{"formula": "rock-salt tantalum carbide", "xc": "PET-OMat-S (machine-learned potential)", "volume [Å³/atom]": 11.2, "experiment": "volume = 11.04 Å³/atom (diffraction)"}
{"formula": "Ag3Ni3Al", "sg": "R3m", "xc": "SevenNet-l3i5 (machine-learned potential)", "lowest optical phonon at the zone centre (negative if imaginary) [cm⁻¹]": 31.50}
{"formula": "NbPt2", "sg": "Fd-3m", "xc": "HSE12", "calculated band gap [eV]": 0.00}
{"formula": "B2 VRu", "case": "+2.4% [111] uniaxial strain", "xc": "DFT-PBEsol", "volume [Å³/atom]": 13.3, "experiment": "unstrained VRu (Pm-3m): volume = 13.37 Å³/atom (diffraction)"}
{"formula": "CoAl5", "sg": "P-3m1", "xc": "PET-OMat-S (machine-learned potential)", "elastic constant C44 [GPa]": 28.57, "Poisson's ratio (Hill average)": 0.341, "longitudinal speed of sound in a polycrystal [km/s]": 6.215, "transverse speed of sound in a polycrystal [km/s]": 3.055, "elastic Debye temperature [K]": 413.9}
{"formula": "Mg3SnSi2O8", "sg": "C2/m", "case": "+2% biaxial strain in the (100) plane", "xc": "DFT-PBEsol", "volume [Å³/atom]": 12.1}
{"formula": "Ta2TiSiC4", "sg": "P3m1", "case": "+2% biaxial strain in the (10-10) plane", "xc": "AM05", "volume [Å³/atom]": 12.9}
{"formula": "Ti2NiAl3", "sg": "R-3m", "case": "on the lattice of Hf2NiAl3", "xc": "DFT (r2SCAN)", "calculated band gap [eV]": 0.00}
{"formula": "Na2PtS2", "sg": "Immm", "xc": "optPBE-vdW", "lowest optical phonon at the zone centre (negative if imaginary) [cm⁻¹]": 88.35}
{"formula": "TiTaMn4", "sg": "F-43m", "xc": "SevenNet-0 (machine-learned potential)", "volume [Å³/atom]": 13.0}
{"formula": "NbAu6Ni", "sg": "P4/mmm", "xc": "vdW-DF2", "remark": "doubtful: a missing or small moment may come from starting with too little spin, or none", "largest spin moment on one atom [μB]": 0.000}
{"formula": "AgF (silver fluoride)", "case": "2D sheet, biaxial in-plane strain ε = +2%", "xc": "DFT-PBEsol", "calculated band gap [eV]": 0.00}
{"formula": "Ba2CdSeO6", "sg": "Fm-3m", "xc": "TASK", "remark": "doubtful", "hole mass (harmonic mean over directions) [m_e]": 1.592}
{"formula": "ZrNi2Sb", "sg": "P63/mmc", "xc": "hybrid DFT (HSE06)", "calculated band gap [eV]": 0.00}
{"formula": "NiWO4", "sg": "P2/c", "case": "spins parallel", "xc": "DFT (r2SCAN)", "volume [Å³/atom]": 10.6, "experiment": "NiWO4 (P2/c): volume = 10.65 Å³/atom (diffraction)"}
{"formula": "UCoGa5", "sg": "P4/mmm", "case": "+3% [001] uniaxial strain", "xc": "DFT (r2SCAN)", "remark": "without LO-TO splitting", "highest zone-center phonon [cm-1]": 258}
{"formula": "Ti3SbTe6", "sg": "R-3", "xc": "DFT-PBEsol", "density of states within about 0.2 eV of the Fermi level [states/eV per atom]": 0.718}
{"formula": "Sc4P3S", "sg": "Cmmm", "case": "+1.6% (100) biaxial strain, out-of-plane dimension fixed", "xc": "DFT (LDA)", "calculated band gap [eV]": 0.00}
{"formula": "TiRuO4", "sg": "C2/m", "xc": "DFT (LDA)", "magnetic moment [μB/atom]": 0.29}
{"formula": "IrRu6", "sg": "R-3m", "xc": "DFT-PBEsol", "formation energy [eV/atom]": 0.08}
{"formula": "C6H8N2O2", "sg": "P21/c", "case": "+2% (010) biaxial strain, out-of-plane dimension fixed", "xc": "HSE06+D3", "calculated smallest direct gap [eV]": 3.397, "energy relative to the unstrained cell [meV/atom]": 0.322, "mean in-plane stress, positive in tension [GPa]": 0.619}
{"formula": "S (sulfur)", "sg": "I4/mmm", "case": "at 3 GPa", "xc": "HSE06+D3(BJ)", "density of states within about 0.2 eV of the Fermi level [states/eV per atom]": 0.233, "mean Fermi velocity [10⁵ m/s]": 11.93}
{"formula": "MgIn2Se4", "sg": "P-42m", "xc": "PBEsol+D3(BJ)", "formation energy [eV/atom]": -0.67}
{"formula": "CoIn2", "sg": "Fm-3m", "case": "on the lattice of PdIn2", "xc": "DFT-PBEsol", "density of states within about 0.2 eV of the Fermi level [states/eV per atom]": 0.888, "mean Fermi velocity [10⁵ m/s]": 4.712, "shear modulus (Hill average) [GPa]": 30.64, "Young's modulus (Hill average) [GPa]": 76.49, "elastic constant C11 [GPa]": 95.87, "elastic constant C12 [GPa]": 28.03}
{"formula": "FePdPt2Ni4", "sg": "P-4m2", "case": "at 12 GPa", "xc": "DFT (r2SCAN)", "magnetic moment [μB/atom]": 0.90}
{"formula": "Rb2UBr6", "sg": "Fm-3m", "xc": "DFT (r2SCAN)", "remark": "doubtful", "density of states within about 0.2 eV of the Fermi level [states/eV per atom]": 0.935, "spin polarisation near the Fermi level [%]": 100}
{"formula": "Ti2SnS3Se3", "sg": "P3m1", "xc": "hybrid DFT (HSE06)", "remark": "doubtful", "calculated smallest direct gap [eV]": 0.539}
{"formula": "Co4NiAg3", "sg": "R-3m", "case": "constrained to the Co4NiCu3 lattice", "xc": "PBEsol+DMFT", "largest lasting moment of a d shell in the paramagnet [μB]": 0.914, "largest instantaneous moment of a d shell [μB]": 1.604, "mass enhancement of the quasiparticles": 2.486}
{"formula": "SrB2PtO6", "sg": "R-3", "case": "-1.2% biaxial strain in the (0001) plane", "xc": "DFT (LDA)", "calculated band gap [eV]": 2.34}
{"formula": "MnCo7", "sg": "Fm-3m", "case": "(001) plane strained biaxially by +1%", "xc": "DFT-PBEsol", "volume [Å³/atom]": 10.5}
{"formula": "PbSn2ZnTe4", "sg": "P4mm", "xc": "DFT (r2SCAN)", "lattice constant a [Å]": 4.455, "lattice constant c [Å]": 12.62, "density [g/cm³]": 6.764, "mean distance to the nearest neighbour [Å]": 2.971}
{"formula": "SbAlAs2", "sg": "P3m1", "xc": "MACE-MPA-0 (machine-learned potential)", "lowest optical phonon at the zone centre (negative if imaginary) [cm⁻¹]": 36.81}